{"compound": "polar orthorhombic (Pca21) HfO2 with Cr on 6.25% of the cation sites and compensating vacancies on 1.56% of the O sites", "system": "stress-free, one quasi-random Hf30Cr2O63 cell", "method": "LDA", "remark": "not checked against measurements", "lattice constant a [Å]": 5.171, "lattice constant b [Å]": 4.968, "lattice constant c [Å]": 4.980}
{"compound": "zirconium-doped zinc blende AlN, 18.8% of cation sites, with vacancy compensation on 6.25% of cation sites", "system": "σ = 0, single SQS configuration, Al36Zr9N48", "method": "r2SCAN", "remark": "not checked against measurements", "lattice constant a [Å]": 4.479}
{"compound": "vacancy-compensated Zn-doped zinc-blende Al0.67Sc0.33N (18.8% of cation sites substituted, 6.25% of N sites vacant)", "system": "σ = 0, single SQS configuration, Al23Sc16Zn9N45", "method": "r2SCAN", "remark": "not checked against measurements", "lattice constant a [Å]": 4.606}
{"compound": "Sr3Al2Si2", "space_group": "Immm", "system": "axes a < b < c", "method": "r2SCAN", "lattice constant a [Å]": 4.205, "lattice constant b [Å]": 4.850, "lattice constant c [Å]": 19.187, "experiment": "a = 4.07, b = 4.825, c = 18.991 Å (diffraction, on the paper's own axes)"}